DFT results

- Fe3Si (triiron silicide) (Fm-3m), nonmagnetic calculation: PBEsol+SOC density of states N(E) averaged over approximately EF ± 0.4 eV 2.266 states/eV per atom, energy difference E − E(FM start) 298.6 meV per Fe atom
- HfTe5 (Cmcm), on the lattice of CrTe5: M06-SX calculated energy band gap 0.00 eV; vs experiment: unstrained HfTe5 (Cmcm): band gap = 0.01 eV (single crystal, 15 K, ARPES)